DFT results

crystal & space group & method & result & measured \\
\hline
V4O7 & P-1 & PBE & net magnetization 0.55 μB per atom & - \\
monoclinic NaSbS2 & C2/c & PBE0 & V/N 24.6 A^3/atom & NaSbS2 (P-1): volume = 23.95 Å³/atom (diffraction) \\
IrHo & Pm$\bar{3}$m & r²SCAN+D4 & V/N 19.2 A^3/atom & volume = 19.36 Å³/atom (diffraction) \\
Tl4CdI6 & P4/mnc & HSE06 & heat of formation -0.73 eV per atom & - \\